## CsPbO6I (P312), at 10 GPa
revPBE0 results
calculated bandgap: 4.1 eV

## scandium disilicide (ScSi₂) (Cmcm)
HSE12s+SOC results
calculated bandgap: 0.0 eV

## CuPN2 (I-42d), -0.8% biaxial strain in the (110) plane
DFT-r2SCAN results
calculated bandgap: 2.1 eV

## PtSrO₃ (Imma)
r2SCAN+D3(BJ)-ATM results
calculated bandgap: 0.4 eV

## ZnCd₃Se₄ (P3m1)
HISS results
calculated bandgap: 2.0 eV

## BiCs₂OF₅ (I4mm)
TASK results
calculated bandgap: 3.0 eV

## manganese aluminum germanide (MnAlGe) (I4mm)
DFT-HSE06 results
calculated bandgap: 1.8 eV
lab value: MnAlGe (P4/nmm): band gap 0 eV (metallic, no gap)

## Mg2La3Ga (Cmmm)
SG4 results
calculated bandgap: 0.0 eV